Computed values

compound  symmetry  case  method  remark  result  expt.
MgZnO2  R-3m  N substituting for O, 1 in 14  DFT-PBEsol  -  calculated largest energy gap near the Fermi level 2.126 eV; calculated HOMO-LUMO energy gap ΔEHL 0.000 eV  MgZnO2 (alloy, P63mc): band gap = 4.5 eV (film)
Mg2HfSiAs4  #82  -  DFT-PBE  -  calculated largest energy gap near the Fermi level 0.971 eV; calculated HOMO-LUMO energy gap ΔEHL 0.971 eV  -
Ga3Al3As5Sb  #156  -  DFT-HSE06  -  calculated largest energy gap near the Fermi level 0.479 eV; calculated HOMO-LUMO energy gap ΔEHL 0.479 eV  -
cesium silicofluoride  #225  Va_Cs (q = 0), 36-atom host supercell  HSE06+D3(BJ)  -  calculated largest energy gap near the Fermi level 9.258 eV; calculated HOMO-LUMO energy gap ΔEHL 0.000 eV; net spin magnetization integrated over the cell 1 μ_B; largest atomic spin magnetic moment 0.050 μ_B  -
silicon(IV) oxide  #5  N_O (site 3 of 8), 12.5% N-doped  DFT-PBE  -  calculated largest energy gap near the Fermi level 4.084 eV; calculated HOMO-LUMO energy gap ΔEHL 0.768 eV  undoped SiO2 (amorphous, fused silica): band gap = 9.0 eV (298 K)
RbLi2H3  P-3m1  Zn substituting for Li, 1 in 8  RPBE  -  calculated largest energy gap near the Fermi level 2.088 eV; calculated HOMO-LUMO energy gap ΔEHL 0.000 eV  -
Cd3Hg3S5Se  #156  -  r2SCAN+D3(BJ)  -  calculated largest energy gap near the Fermi level 0.367 eV; calculated HOMO-LUMO energy gap ΔEHL 0.367 eV  -
Sc3AlN4  Cmmm  S substituting for N (next to 1 Al and 5 Sc), 1 in 16  DFT-PBE  -  calculated largest energy gap near the Fermi level 0.209 eV; calculated HOMO-LUMO energy gap ΔEHL 0.000 eV  -
ordered W0.5Mo0.5Se2  #187  -  r2SCAN+rVV10  -  calculated largest energy gap near the Fermi level 0.989 eV; calculated HOMO-LUMO energy gap ΔEHL 0.989 eV  W0.5Mo0.5Se2 (monolayer, P63/mmc): optical gap = 1.63 eV (monolayer, 12 K, photoluminescence)
indium gallium zinc oxide  #74  O_i (q = 0), 28-atom host supercell  DFT (LDA)  -  calculated largest energy gap near the Fermi level 1.195 eV; calculated HOMO-LUMO energy gap ΔEHL 1.195 eV  undoped InGaZnO4 (R-3m): band gap = 3.27 eV (powder, optical gap)
rutile germanium(IV) oxide  -  N_O, sublattice concentration 1/16  HSE06@PBE  doubtful  calculated largest energy gap near the Fermi level 2.732 eV  undoped GeO2 (rutile, P42/mnm): band gap = 4.68 eV (10 K, optical absorption)
hexagonal molybdenum(IV) telluride  -  -  optB88-vdW  -  calculated largest energy gap near the Fermi level 0.718 eV; calculated HOMO-LUMO energy gap ΔEHL 0.718 eV  band gap = 1.0 eV (2H, bulk, indirect)
ordered Cd0.5Hg0.5Te  #156  Va_Te (q = 0) (next to 1 Cd and 3 Hg), 36-atom host supercell  DFT-r2SCAN  -  calculated largest energy gap near the Fermi level 0.445 eV; calculated HOMO-LUMO energy gap ΔEHL 0.445 eV  -
SiGe  P3m1  C substituting for Ge (site 3 of 6), 1 in 18  DFT-HSE06  -  calculated largest energy gap near the Fermi level 0.500 eV; calculated HOMO-LUMO energy gap ΔEHL 0.500 eV  Si0.5Ge0.5 (alloy, amorphous): optical gap = 1.45 eV (film, hydrogenated a-Si,Ge:H, about 50 at.% Ge, glow discharge, Tauc plot)
Mg2SnS3  #164  Br_S (next to 3 Mg and 3 Sn), sublattice concentration 1/27  DFT (LDA)  -  calculated largest energy gap near the Fermi level 0.580 eV; calculated HOMO-LUMO energy gap ΔEHL 0.000 eV  -
copper antimony disulphide  #62  Se_S (3-fold site), sublattice concentration 1/16  DFT-HSE06  -  calculated largest energy gap near the Fermi level 1.389 eV; calculated HOMO-LUMO energy gap ΔEHL 1.389 eV  CuSbS2 (Pnma): optical gap = 1.5 eV (surface oxidised to antimony oxide, optical measurements)